First-principles data

compound, space group, case, method, average volume per atom [Å^3/atom], observed
hexagonal bismuth lead oxide (BiPbO2), "P6_3/mmc, No. 194", -, MACE-MPA-0 (machine-learned potential), 20.3, -
wurtzite BeO, P63mc, -0.8% uniaxial strain along [0001], DFT (PBEsol), 6.9, unstrained BeO (P63mc): volume 6.90 Å³/atom (diffraction)
TaNb3O8, Pmmm, -, MACE-MPA-0 (machine-learned potential), 12.2, -
Sr2SnTiO6, I4/m, -, MACE-MPA-0 (machine-learned potential), 12.9, -